Simulation summary

| Formula | Space group | System | Theory | Remark | Result | expt. |
|---|---|---|---|---|---|---|
| HfSSe | P3m1 | sheet, 2 monolayers | PBE+D3(BJ) | - | cleavage energy 0.43 J/m² | - |
| SnGe2STe2 | Cm | (010) face, t_film = 4.2 Å | DFT-PBE | - | electron affinity 3.83 eV | - |
| Al4As3Sb | Amm2 | - | DFT-PBE | - | lattice constant a 4.144 Å; lattice constant b 8.290 Å; lattice constant c 11.71 Å; density 3.750 g/cm³; mean distance to the nearest neighbour 2.510 Å; mean distance from As to its 4 nearest neighbours 2.510 Å | - |
| Ag2As2S3TeSe2 | Cm | - | PET-OMat-S (machine-learned potential) | - | highest zone-centre vibration of the computed cell 350.8 cm⁻¹ | - |
| GaAl5N6 | P31m | (10-10) face, t_film = 4.7 Å | DFT-PBEsol | - | ionization potential 5.47 eV | - |
| MgZnO2 | - | (110) film, ~8 Å thick ({100} of the parent cubic lattice), outermost Zn replaced by Be | DFT-PBEsol | - | ionization potential 5.59 eV | - |
| Ge2SSe | P21/m | - | DFT (LDA) | - | volume 20.4 Å³ per atom | - |
| ZnGeN2 (zinc germanium nitride) | R-3m | - | PET-OMAD-S (machine-learned potential) | - | volume 9.5 Å³ per atom | ZnGeN2 (Pna21): volume = 11.40 Å³/atom (diffraction) |
| YTaO4 (yttrium tantalate) | P2/c | (010) face, t_film = 10.7 Å | DFT (LDA) | - | ionization potential 7.90 eV | - |
| AuCu2Sn | Cmcm | (001) face, t_film = 8.8 Å | DFT-PBEsol | doubtful | density of states within about 0.2 eV of the Fermi level 0.319 states/eV per atom | - |
| MnNiAl2 | P4/mmm | (110) face, t_film = 7.8 Å | rev-vdW-DF2 | - | work function 4.84 eV | - |
| LaScAl2O6 | Imm2 | - | DFT-r2SCAN | - | energy of formation -3.57 eV per atom | - |
| SiGeO4 | Cmmm | (100) face, t_film = 12.3 Å | rigid-ion Morse (force field) | - | surface energy 1.97 J/m² | - |
| CsCl-type CsH | Pm-3m | (110) surface, 10.9 Å film | DFT-PBE | - | theoretical smallest direct gap 2.665 eV | CsH (Fm-3m): band gap = 4.4 eV (at zero pressure) |
| ilmenite-type zinc metagermanate | R-3 | F_i^{0} center, 40-atom cell, chemical potentials of the pure elements | DFT-PBEsol | - | defect formation energy 2.29 eV | - |
| Si7Ge | P-43m | - | GFN1-xTB (tight binding) | - | transverse speed of sound in a polycrystal 4.221 km/s; elastic Debye temperature 496.9 K | - |
| HfZr | P-6m2 | (11-20) face, t_film = 11.1 Å | DFT-PBE | - | density of states within about 0.2 eV of the Fermi level 0.990 states/eV per atom | - |
| LaMn2Si2 | I4/mmm | (101) face, t_film = 7.4 Å | DFT-PBEsol | - | net moment 0.85 μB per atom | - |
| Pt5NiSi3 | Amm2 | (010) face, t_film = 16.9 Å | DFT-PBEsol | - | surface energy 1.75 J/m² | - |
| CaO (calcium oxide) | - | (001) face, t_film = 7.2 Å | HSE06@PBE | - | ionization potential 5.31 eV | - |
| Pb2SSe | P4/mmm | (110) surface, 8.9 Å film | HSE03 | - | electron affinity 3.42 eV | - |
| GeBiSbTe4 | R3m | sheet, 1-layer-thick film | DFT-HSE06 | - | theoretical band gap 0.63 eV | bulk GeBiSbTe4 (trigonal, R-3m): band gap = 0.2 eV |
| ZrN (zirconium nitride) | P-3m1 | O_N center, sublattice concentration 1/18 | DFT-PBEsol | - | substitution energy -1.61 eV | - |
| Zn2As3I | C2/c | (001) surface, 11.6 Å film | PET-MAD-S 1.6 (machine-learned potential) | - | surface energy 0.80 J/m² | - |